Simulation summary

* B2 Co2 Sc1 in I4/mmm: PBEsol, at 300 K with vibrations PBEsol volume at 300 K including vibrational effects 10.02 Å^3/atom
* anti-Th3P4-type Tb4Bi3: PBEsol, at 300 K with vibrations PBEsol volume at 300 K including vibrational effects 28.80 Å^3/atom
* NiCu2Zn in P4/mmm: PBEsol, at 300 K with vibrations PBEsol volume at 300 K including vibrational effects 11.55 Å^3/atom; vs expt.: volume 12.01 Å³/atom (diffraction)